SrSnSO6 (space group P312)
functional: HSE06
electron band mass: 0.43 m_0

orthorhombic Cu3VS2Te2 (space group Cmm2)
functional: mBEEF
remark: doubtful
electron band mass: 1.50 m_0

monoclinic Be3MgCd2Se6 (space group C2)
functional: PBEsol
electron band mass: 0.17 m_0

tetragonal GeS2 (space group I-42d), +2.4% uniaxial strain along [110]
functional: HSE06
computed lowest direct bandgap: 3.980 eV
energy difference ΔE with respect to the unstrained lattice: 0.945 meV atom⁻¹
uniaxial tensile stress (negative in compression): 0.560 GPa

MgTiO3 (space group Cmcm), on the lattice of MgGeO3
functional: r2SCAN
remark: without LO-TO splitting
top zone-centre optical mode: 788 cm⁻¹
experiment: unstrained MgTiO3 (R-3): highest zone-centre phonon 714 cm⁻¹ (powder, 293 K, Raman spectroscopy)

LiZrPtIn (space group F-43m), +2% biaxial strain in the (001) plane
functional: AM05
computed band gap: 1.05 eV

In2GaTeSe2 (space group P3m1), +1.6% uniaxial strain along [11-20]
functional: PET-OMAD-S+D3(BJ) (machine-learned potential)
remark: without LO-TO splitting
top zone-centre optical mode: 255 cm⁻¹

rhombohedral ordered In0.8Ga0.2N (space group R-3m)
functional: r2SCAN
ΔH_f: 0.06 eV per atom

cubic ordered Mg1.25Cd0.75C (space group P-43m)
functional: PBEsol
V/N: 14.2 A^3/atom

monoclinic ordered In0.25Al0.75As0.25Sb0.75 (space group Cm)
functional: WC
remark: doubtful: it includes the strain energy of another functional's geometry
ΔH_f: -0.17 eV per atom

orthorhombic Al5N3O3 (space group Pmm2)
functional: r2SCAN
V/N: 11.3 A^3/atom

monoclinic FeCr2S4 (space group C2/m), -1.6% biaxial strain in the (001) plane
functional: r2SCAN
V/N: 13.2 A^3/atom
experiment: unstrained FeCr2S4 (Fd-3m): volume 17.83 Å³/atom (diffraction)

NaInSnO4 (space group I-4)
functional: PBEsol
remark: without LO-TO splitting
top zone-centre optical mode: 704 cm⁻¹

Na2ZrF6 (space group P-62m)
functional: r2SCAN
lattice parameter along the a axis: 5.823 angstrom
c: 3.431 angstrom
density ρ: 4.139 g cm⁻³
average distance from each atom to its closest neighbor: 2.163 angstrom

rhombohedral ordered Mg0.25Hg0.75S0.5Te0.5 (space group R3m)
functional: B3PW91
computed lowest direct bandgap: 0.239 eV

rhombohedral KB2BiO6 (space group R-3), on the lattice of KB2SbO6
functional: PBEsol
remark: without LO-TO splitting
top zone-centre optical mode: 1240 cm⁻¹

rhombohedral CdIn2GeO6 (space group R3)
functional: MACE-MPA-0 (machine-learned potential)
V/N: 12.5 A^3/atom

thortveitite-type In2Si2O7, -2% uniaxial strain along [001]
functional: SOGGA
softest optical mode frequency at q = 0 (negative if unstable): 105.8 cm⁻¹

tetragonal LiIn3As2Te2 (space group P-4m2)
functional: PBEsol
V/N: 30.1 A^3/atom

Pd2CuSn2 (space group P-3m1), on the lattice of Pd2AgSn2
functional: r2SCAN
mean density of states in a window of roughly ±0.2 eV centred on E_F: 0.302 states/eV per atom

hexagonal ZrNi2Sn (space group P6_3/mmc)
functional: r2SCAN
mean density of states in a window of roughly ±0.2 eV centred on E_F: 0.654 states/eV per atom

monoclinic Ti3TaAl4 (space group C2)
functional: PBEsol
arithmetic mean of the Voigt and Reuss shear moduli: 72.60 GPa
E_VRH: 183.3 GPa
isotropic Poisson ratio (VRH): 0.263
aggregate compressional wave velocity V_P: 6.347 km/s
aggregate shear-wave velocity V_S: 3.602 km/s
Debye temperature from elastic constants: 472.7 K

orthorhombic NbTa2Mo3 (space group Amm2)
functional: HSE06
ΔH_f: -0.12 eV per atom

tetragonal CsRbGeBr4 (space group I4mm), +1% biaxial strain in the (110) plane
functional: HSEsol
computed band gap: 1.68 eV

tetragonal Na2TlPS4 (space group I-42m)
functional: PBEsol
remark: doubtful
hole effective mass (harmonic mean over directions): 0.734 m_0

2H delafossite YCuO2, -1% biaxial strain in the (0001) plane
functional: HSE06
computed lowest direct bandgap: 4.079 eV

RbK3N4F2 (space group Cm), at 5 GPa
functional: LDA
mean density of states in a window of roughly ±0.2 eV centred on E_F: 0.368 states/eV per atom

tetragonal RuMo5Al2 (space group P-4m2)
functional: r2SCAN
resistivity ρ at 300 K: 20.0 μΩ-cm

InAlP2 (space group R3m), +3% biaxial strain in the (11-20) plane, other dimensions held
functional: r2SCAN
softest optical mode frequency at q = 0 (negative if unstable): 52.23 cm⁻¹
average electronic part of the relative permittivity: 8.637
polarization-averaged long-wavelength refractive index: 2.939
experiment: InAlP2 (alloy, F-43m): refractive index 2.9251 (film, at 1735.21 nm, spectroscopic ellipsometry at 1.735 µm)

orthorhombic LiCu3 (space group Pmm2), on the lattice of PdCu3
functional: WC
mean density of states in a window of roughly ±0.2 eV centred on E_F: 0.314 states/eV per atom

orthorhombic Zr4N (space group Cmmm)
functional: MACE-MPA-0 (machine-learned potential)
remark: without LO-TO splitting
top zone-centre optical mode: 444 cm⁻¹

cubic HfIr7 (space group Fm-3m)
functional: r2SCAN+SOC
mean density of states in a window of roughly ±0.2 eV centred on E_F: 0.709 states/eV per atom